Formula; Space group; System; Functional; Remark; Result; experimental value
InAuO; Cmme; -; r²SCAN; -; electronic density of states near the Fermi level (within about 0.2 eV) 0.068 states/eV per atom; -
PbS; Fm-3m; on the lattice of PbSe; r²SCAN+rVV10; -; bulk elastic modulus 39 GPa; unstrained PbS (galena, Fm-3m): bulk modulus 52.88 GPa (298 K)
CNNbTa; No. 123; biaxial ε∥ = +1.2%, (100) plane; PET-MAD-S 1.6 (machine-learned potential); -; volume 11.1 Å3/atom; -
Hf2Se10TiZr2; No. 166; -; r²SCAN+rVV10; doubtful: it includes the strain energy of another functional's geometry; E_f -1.13 eV atom⁻¹; -
CuAlF4; Cmmm; -; GGA-PBE; -; calculated band gap 0.71 eV; -
CoPd; No. 166; -; GGA-PBEsol; -; "electronic density of states near the Fermi level (within about 0.2 eV) 1.085 states/eV per atom; mean magnitude of the group velocity on the Fermi surface 3.596 10⁵ m/s; spin polarization near the Fermi level -73.72 %; total energy with respect to the P-6m2 structure 8.08 meV atom⁻¹"; -
hexagonal molybdenum monophosphide; -; -; GGA-PBEsol; -; bulk elastic modulus 238 GPa; bulk modulus 213 GPa (WC-type hexagonal, powder, 300 K, high-pressure synchrotron XRD)
C2Nb2TaW; No. 156; -; GGA-PBE; -; "cell parameter a 3.117 Å; unit-cell edge length c 19.53 Å; volumetric mass density 11.61 g cm⁻³; average distance from each atom to its closest neighbor 2.172 Å; shortest W–X distance (X in the first shell) 2.139 Å; maximum distance from W to its first-shell neighbors 2.140 Å"; -
GeN8Si2Zr3; No. 6; -; GGA-PBEsol; -; CBM effective mass 0.45 m₀; -
AlAs3Ga2; No. 156; +3% biaxial (0001) strain at constant perpendicular cell length; GGA-PBEsol; -; lowest zone-centre optic mode frequency (negative when imaginary) 55.65 cm-1; -
Cs2SnPbCl6; P4/mmm; -; GGA-PBEsol; -; CBM effective mass 0.19 m₀; -
GeSSe; -; sheet, uniaxially strained in-plane by -2.4%, normal to a shortest lattice vector; HSE; doubtful; electron affinity (EA) 5.59 eV; -
HfO8SnTi2; No. 3; -; GGA-PBE; -; "volumetric mass density 5.540 g cm⁻³; average distance from each atom to its closest neighbor 1.963 Å; cell parameter a 5.497 Å; unit cell dimension b 5.507 Å; unit-cell edge length c 5.827 Å; ∠(a, c) of the conventional cell 117.7 degrees"; -
nickel; No. 139; -; GGA-PBE; doubtful; electronic density of states near the Fermi level (within about 0.4 eV) 2.152 states/eV per atom; -
potassium acid fluoride; No. 140; biaxial ε∥ = +2.4%, (110) plane; PET-OMAD-S (machine-learned potential); -; volume 13.9 Å3/atom; unstrained KHF2 (I4/mcm): volume 13.68 Å³/atom (diffraction)
Ba2CaB2O6; C2/m; -; HSEsol; -; calculated band gap 5.75 eV; -